When rhombohedral PdAu (R-3m, rhombohedral) is calculated with DFT-PBEsol (remark: without LO-TO splitting), the top optical phonon is 200 cm-1.

When cubic potassium cadmium fluoride (Pm-3m, cubic) is calculated with DFT-PBEsol (remark: without LO-TO splitting), the top optical phonon is 437 cm-1.

When L12 ScPd3 (Pm-3m) is calculated with DFT-PBEsol (remark: without LO-TO splitting), the top optical phonon is 218 cm-1.

We ran DFT-PBE on Ga2CS (P3m1) (+1% biaxial strain in the (0001) plane) (remark: without LO-TO splitting) and found that its top optical phonon is 616 cm-1.

When cubic indium monotelluride (Fm-3m, cubic) is calculated with DFT (LDA) (remark: without LO-TO splitting), the top optical phonon is 93 cm-1.

When tetragonal niobium phosphide (I4_1md, tetragonal) (+1% biaxial strain in the (001) plane) is calculated with DFT-PBE (remark: without LO-TO splitting), the top optical phonon is 380 cm-1. In experiments on unstrained NbP (non-centrosymmetric body-centred tetragonal (NbAs type), I41md), the highest zone-centre phonon is 389.2 cm⁻¹ (single crystal, 300 K, polarized micro-Raman).

We ran DFT-PBEsol on Pd5CaSe (P4/mmm) (remark: without LO-TO splitting) and found that its top optical phonon is 237 cm-1.

When cubic rubidium lead bromide is calculated with DFT (LDA) (remark: without LO-TO splitting), the top optical phonon is 115 cm-1.

When monoclinic Sc5AlN6 (Cm, monoclinic) is calculated with DFT-PBEsol (remark: without LO-TO splitting), the top optical phonon is 692 cm-1.

When monoclinic Co9Ag2Cu (Pm, monoclinic) is calculated with PET-OMat-S (machine-learned potential) (remark: without LO-TO splitting), the top optical phonon is 280 cm-1.

We ran r²SCAN+D3(BJ) on wurtzite AlN (P63mc) (on the lattice of GaN) (remark: without LO-TO splitting) and found that its top optical phonon is 678 cm-1. Experimentally, AlN (F-43m) has a highest zone-centre phonon of 646 cm⁻¹ (film, infrared spectroscopic ellipsometry).

We ran MACE-MPA-0 (machine-learned potential) on L12 Pt3Sn (Pm-3m, cubic) (at 2.5 GPa) (remark: without LO-TO splitting) and found that its top optical phonon is 167 cm-1.

When KCo2In9 (P6/mmm) (at 2 GPa) is calculated with PET-MAD-S 1.6 (machine-learned potential) (remark: without LO-TO splitting), the top optical phonon is 279 cm-1.

When orthorhombic ordered Ta0.5Nb0.5P (Pmm2, orthorhombic) is calculated with PET-OMat-S (machine-learned potential) (remark: without LO-TO splitting), the top optical phonon is 385 cm-1.

When LaFeSi (P4/nmm) is calculated with MACE-MPA-0 (machine-learned potential) (remark: without LO-TO splitting), the top optical phonon is 342 cm-1.

When tetragonal ordered Sn2.5Ge1.5C (I-4m2, tetragonal) is calculated with PET-OMAD-S (machine-learned potential) (remark: without LO-TO splitting), the top optical phonon is 491 cm-1.

When diamond-cubic germanium (Fd-3m, cubic) is calculated with revPBE (remark: without LO-TO splitting), the top optical phonon is 270 cm-1. When Ge (Fd-3m) is measured, the highest zone-centre phonon is 300 cm⁻¹ (at room temperature, by Raman spectroscopy, on intrinsic Ge).

When tetragonal NiCu2 (I4/mmm, tetragonal) is calculated with DFT (LDA) (remark: without LO-TO splitting), the top optical phonon is 271 cm-1.

When orthorhombic ordered InP0.5As0.5 (Pca2_1, orthorhombic) is calculated with PET-MAD-S 1.6 (machine-learned potential) (remark: without LO-TO splitting), the top optical phonon is 313 cm-1.

When monoclinic LiMn2O3 (C2/c, monoclinic) is calculated with MACE-MPA-0 (machine-learned potential) (remark: not the ground state; without LO-TO splitting), the top optical phonon is 459 cm-1.

When trigonal YAlN2 (P3m1, trigonal) is calculated with DFT-PBE (remark: without LO-TO splitting), the top optical phonon is 740 cm-1.

When a two-dimensional crystal of yttrium chloride (-1.5% biaxial strain in its plane) is calculated with DFT-PBE (remark: without LO-TO splitting), the top optical phonon is 306 cm-1.

When hexagonal ordered Ge0.75Si0.25 (P-6m2, hexagonal) (-3% uniaxial strain along [0001]) is calculated with Tersoff (force field) (remark: without LO-TO splitting), the top optical phonon is 447 cm-1.

We ran optB88-vdW on hexagonal tungsten disilicide (-3.6% biaxial strain in the (0001) plane) (remark: without LO-TO splitting) and found that its top optical phonon is 449 cm-1. As measured, WSi2 (I4/mmm) has a highest zone-centre phonon of 450 cm⁻¹ (film, Raman scattering).

When tetragonal CoCuAl2 (P4/mmm, tetragonal) (at 2 GPa) is calculated with SevenNet-l3i5 (machine-learned potential) (remark: doubtful: it relaxed to a cell whose proportions differ from the given one's by over 8%; without LO-TO splitting), the top optical phonon is 329 cm-1.

When trigonal ordered Ga0.5Al0.5Sb (P3m1, trigonal) is calculated with DFT-PBE (remark: without LO-TO splitting), the top optical phonon is 306 cm-1.

We ran DFT-PBEsol on rhombohedral CsHgAs3O6 (R3, rhombohedral) (remark: without LO-TO splitting) and found that its top optical phonon is 802 cm-1.

When tetragonal indium antimonide (P4/mmm, tetragonal) (on the lattice of BiSb) is calculated with PET-OMat-S (machine-learned potential) (remark: without LO-TO splitting), the top optical phonon is 82 cm-1. Experimentally, unstrained InSb (zinc blende, F-43m) has a highest zone-centre phonon of 180 cm⁻¹ (Raman spectroscopy).

When monoclinic ordered In0.8Al0.2P (Cm, monoclinic) is calculated with PET-OMAD-S (machine-learned potential) (remark: without LO-TO splitting), the top optical phonon is 406 cm-1.

We ran Tersoff (force field) on rhombohedral ordered Ge0.3Si0.7 (R3m, rhombohedral) (remark: without LO-TO splitting) and found that its top optical phonon is 515 cm-1. When Ge0.3Si0.7 (alloy, Fd-3m) is measured, the highest zone-centre phonon is 499 cm⁻¹ (film, Raman).

We ran PET-MAD-S 1.6+D3(BJ) (machine-learned potential) on rhombohedral MoSTe (R3m, rhombohedral) (-0.8% biaxial strain in the (0001) plane) (remark: without LO-TO splitting) and found that its top optical phonon is 392 cm-1.

We ran Stillinger-Weber (force field) on a sheet of WSSe (-0.8% biaxial strain in its plane) (remark: without LO-TO splitting) and found that its top optical phonon is 482 cm-1.